Computed values

Calculations on wurtzite ZnTe in P63mc with PBE yield a ρ_calc of 5.426 g cm⁻³, an average nearest-neighbor distance ⟨dNN⟩ of 2.675 Å, an a of 4.360 Å, a c of 7.176 Å and a minimum pair distance r_min around Zn sites of 2.675 Å. When ZnTe (P63mc) is measured, a = 4.27, c = 6.99 Å (diffraction). When ZnTe (zincblende, F-43m) is measured, the density is 5.65 g/cm³ (300 K).
Calculations on TiSiC2 in Pmm2, No. 25 with PBEsol yield a ρ_calc of 3.745 g cm⁻³, an average nearest-neighbor distance ⟨dNN⟩ of 1.779 Å, an a of 2.561 Å, a b of 2.940 Å, a c of 5.887 Å and an avg. NN distance at the Ti site (2 neighbors) of 2.143 Å.
With r2SCAN, we obtain for AlSb in I-4m2 a ρ_calc of 5.314 g cm⁻³, an average nearest-neighbor distance ⟨dNN⟩ of 2.830 Å, an a of 5.438 Å, a c of 3.143 Å and an avg. NN distance at the Al site (6 neighbors) of 2.935 Å. Experiment gives AlSb (cubic, F-43m) a density of 4.26 g/cm³ (298 K).
Calculations on NbAl in Cmme, No. 67 with r2SCAN yield a ρ_calc of 5.897 g cm⁻³, an average nearest-neighbor distance ⟨dNN⟩ of 2.733 Å, an a of 3.642 Å, a b of 4.354 Å, a c of 8.515 Å and an avg. NN distance at the Nb site (14 neighbors) of 3.041 Å.
Calculations on HfVO4 in R-3m, No. 166 with r2SCAN yield a ρ_calc of 8.355 g cm⁻³, an average nearest-neighbor distance ⟨dNN⟩ of 2.071 Å, an a of 3.474 Å, a c of 16.74 Å and an avg. NN distance at the V site (8 neighbors) of 2.078 Å.
With PBEsol, we obtain for ZnAl2GeO6 in I4/m, No. 87 a ρ_calc of 4.479 g cm⁻³, an average nearest-neighbor distance ⟨dNN⟩ of 1.859 Å, an a of 5.650 Å, a c of 6.689 Å and an avg. NN distance at the Al site (4 neighbors) of 2.033 Å.
Calculations on cubic barium zirconate in Pm-3m, No. 221 with PBE yield a ρ_calc of 6.072 g cm⁻³, an average nearest-neighbor distance ⟨dNN⟩ of 2.290 Å, an a of 4.229 Å and an avg. NN distance at the Ba site (4 neighbors) of 2.990 Å. As measured, it has a density of 6.23 g/cm³ (cubic perovskite, theoretical density) and a = 4.19 Å.
Calculations on YGaAlN3 in P3m1, No. 156 with PBE yield a ρ_calc of 4.674 g cm⁻³, an average nearest-neighbor distance ⟨dNN⟩ of 1.981 Å, an a of 3.365 Å, a c of 16.49 Å and an avg. NN distance at the Y site (4 neighbors) of 2.194 Å.
With PBEsol, we obtain for Y2AsPS8 in I-4m2, No. 119 a ρ_calc of 3.179 g cm⁻³, an average nearest-neighbor distance ⟨dNN⟩ of 2.225 Å, an a of 8.831 Å, a c of 7.237 Å and an average S-site bond length (first coordination sphere) of 2.125 Å.
With LDA, we obtain for PtZnSi2 in P-3m1, No. 164 a ρ_calc of 8.137 g cm⁻³, an average nearest-neighbor distance ⟨dNN⟩ of 2.468 Å, an a of 3.867 Å, a c of 4.990 Å and an avg. NN distance at the Si site (6 neighbors) of 2.564 Å.
Calculations on hexagonal diamond Si in P63/mmc with PBEsol yield a ρ_calc of 2.328 g cm⁻³, an average nearest-neighbor distance ⟨dNN⟩ of 2.348 Å, an a of 3.826 Å, a c of 6.322 Å and an avg. NN distance at the Si site (4 neighbors) of 2.352 Å. Measurements on it find a = 3.8, c = 6.28 Å (δ-Si, α-La type, decompressed from β-Si). Measurements on Si (cubic, Fd-3m) find a density of 2.33 g/cm³ (298 K).
With PBEsol, we obtain for Mn2As in P4/nmm a ρ_calc of 7.760 g cm⁻³, an average nearest-neighbor distance ⟨dNN⟩ of 2.408 Å, an a of 3.557 Å, a c of 6.251 Å and an average Mn-site bond length (first coordination sphere) of 2.625 Å. In the lab, it shows a = 3.78, c = 6.25 Å (Cu2Sb type).
Calculations on ilmenite-type MgSnO3 in R-3 with PBEsol yield a ρ_calc of 5.602 g cm⁻³, an average nearest-neighbor distance ⟨dNN⟩ of 2.041 Å, an a of 5.274 Å, a c of 14.10 Å and an avg. NN distance at the Mg site (6 neighbors) of 2.129 Å. In the lab, MgSnO3 (R-3) shows a = 5.234 Å (rhombohedral).
With PBE, we obtain for Fe2CoPt in R3m, No. 160 a ρ_calc of 11.73 g cm⁻³, an average nearest-neighbor distance ⟨dNN⟩ of 2.511 Å, an a of 2.695 Å, a c of 24.70 Å and an avg. NN distance at the Pt site (12 neighbors) of 2.692 Å.
Calculations on CuBS2 in I-42d, No. 122 with PBE yield a ρ_calc of 4.003 g cm⁻³, an average nearest-neighbor distance ⟨dNN⟩ of 2.039 Å, an a of 5.031 Å, a c of 9.077 Å and an avg. NN distance at the Cu site (4 neighbors) of 2.288 Å. Experiment gives CuBS2 (I-42d) a = 5.044, c = 8.947 Å (powder X-ray diffraction).
With PBEsol, we obtain for strontianite (strontium carbonate) in Pnma, No. 62 a ρ_calc of 3.838 g cm⁻³, an average nearest-neighbor distance ⟨dNN⟩ of 1.546 Å, an a of 5.951 Å, a b of 5.103 Å, a c of 8.414 Å and an avg. NN distance at the Sr site (12 neighbors) of 2.738 Å. As measured, SrCO3 (Pnma) has a density of 3.78 g/cm³ (strontianite) and a = 6.027, b = 5.107, c = 8.414 Å (diffraction, on the paper's own axes).
With PBEsol, we obtain for Hf3Ti2WN6 in Pm a ρ_calc of 11.90 g cm⁻³, an average nearest-neighbor distance ⟨dNN⟩ of 2.135 Å, an a of 5.379 Å, a b of 3.101 Å, a c of 7.523 Å and a conventional-cell β of 90.31 degrees.
With PBE, we obtain for InAlO3 in Pm-3m, No. 221 a ρ_calc of 6.137 g cm⁻³, an average nearest-neighbor distance ⟨dNN⟩ of 2.013 Å, an a of 3.717 Å and an avg. NN distance at the In site (12 neighbors) of 2.628 Å.
Calculations on delta1-molybdenum mononitride with PBE yield a ρ_calc of 8.954 g cm⁻³, an average nearest-neighbor distance ⟨dNN⟩ of 2.188 Å, an a of 2.873 Å, a c of 2.852 Å and an avg. NN distance at the N site (6 neighbors) of 2.188 Å. Experimentally, it has a = 2.87, c = 2.81 Å (Bh). Experimentally, MoN (phase not stated) has a density of 9180 kg/m³, or 9.18 g/cm³.
With PBEsol, we obtain for Ru4PtNi3 in P4/mmm, No. 123 a ρ_calc of 12.88 g cm⁻³, an average nearest-neighbor distance ⟨dNN⟩ of 2.564 Å, an a of 3.666 Å, a c of 7.440 Å and an avg. NN distance at the Ru site (12 neighbors) of 2.605 Å.
With PBEsol, we obtain for Fe2AlB2 MAB phase a ρ_calc of 5.927 g cm⁻³, an average nearest-neighbor distance ⟨dNN⟩ of 2.001 Å, an a of 2.901 Å, a b of 11.01 Å, a c of 2.813 Å and an avg. NN distance at the Fe site (6 neighbors) of 2.134 Å. When Fe2AlB2 (Cmmm) is measured, a = 2.924, b = 11.033, c = 2.87 Å (polycrystal, on the paper's own axes).
Calculations on perovskite potassium magnesium fluoride in Pm-3m, No. 221 (+3% uniaxial strain along [110]) with PBEsol yield a ρ_calc of 3.110 g cm⁻³, an average nearest-neighbor distance ⟨dNN⟩ of 2.158 Å, a shortest K–neighbor distance in the first coordination shell of 2.797 Å, a maximum distance from K to its first-shell neighbors of 2.902 Å and a mean transverse strain ε_trans of -0.674 %. Experimentally, unstrained KMgF3 (cubic perovskite, Pm-3m) has a density of 3.188 g/cm³ (293 K, X-ray density).
Calculations on Ni2AgSn in F-43m, No. 216 with PBE yield a ρ_calc of 9.438 g cm⁻³, an average nearest-neighbor distance ⟨dNN⟩ of 2.699 Å, an a of 6.232 Å and an avg. NN distance at the Ag site (8 neighbors) of 2.699 Å.
With r2SCAN, we obtain for B5N3As2 in Imm2, No. 44 a ρ_calc of 4.689 g cm⁻³, an average nearest-neighbor distance ⟨dNN⟩ of 1.648 Å, an a of 2.926 Å, a b of 14.78 Å, a c of 4.028 Å and an avg. NN distance at the N site (4 neighbors) of 1.665 Å.
Calculations on Fe2Sn in Cmmm, No. 65 with PBEsol yield a ρ_calc of 9.141 g cm⁻³, an average nearest-neighbor distance ⟨dNN⟩ of 2.463 Å, an a of 4.012 Å, a b of 7.088 Å, a c of 2.943 Å and an avg. NN distance at the Sn site (14 neighbors) of 2.790 Å.
Calculations on sodium sulphide in P63/mmc, No. 194 with PBE yield a ρ_calc of 2.078 g cm⁻³, an average nearest-neighbor distance ⟨dNN⟩ of 2.847 Å, an a of 4.659 Å, a c of 6.634 Å and a minimum pair distance r_min around Na sites of 2.690 Å. In experiments on Na2S (Fm-3m), the density is 1.85 g/cm³ (288 to 298 K).
With r2SCAN, we obtain for cadmium fluoride in P42/mnm, No. 136 a ρ_calc of 5.402 g cm⁻³, an average nearest-neighbor distance ⟨dNN⟩ of 2.221 Å, an a of 5.116 Å, a c of 3.533 Å and a minimum pair distance r_min around Cd sites of 2.221 Å. Experiment gives CdF2 (Fm-3m) a density of 6.33 g/cm³ (298 K).
Calculations on GeHf3O8 in P3 with PBEsol yield a ρ_calc of 3.829 g cm⁻³, an average nearest-neighbor distance ⟨dNN⟩ of 1.850 Å, an a of 6.044 Å, a c of 10.09 Å and an avg. NN distance at the Hf site (4 neighbors) of 1.929 Å.
Calculations on TaGe in F-43m, No. 216 with PBEsol yield a ρ_calc of 8.726 g cm⁻³, an average nearest-neighbor distance ⟨dNN⟩ of 2.502 Å, an a of 5.779 Å and an avg. NN distance at the Ta site (4 neighbors) of 2.502 Å.
Calculations on CoNi2Cu in P-6m2, No. 187 with PBE yield a ρ_calc of 8.932 g cm⁻³, an average nearest-neighbor distance ⟨dNN⟩ of 2.476 Å, an a of 2.502 Å, a c of 8.223 Å and an avg. NN distance at the Co site (12 neighbors) of 2.485 Å.
With PBEsol, we obtain for SnSi3C4 in Pm, No. 6 a ρ_calc of 3.049 g cm⁻³, an average nearest-neighbor distance ⟨dNN⟩ of 1.811 Å, an a of 6.630 Å, a b of 2.763 Å, a c of 7.711 Å and a conventional-cell β of 104.6 degrees.
Calculations on body-centered cubic titanium with PBEsol yield a ρ_calc of 4.815 g cm⁻³ and an a of 3.208 Å. Experimentally, Ti (Im-3m) has a density of 4.32 g/cm³ (β, bcc, high-temperature phase, actual measurement temperature unclear) and a = 3.32 Å (BCC, above 882 C).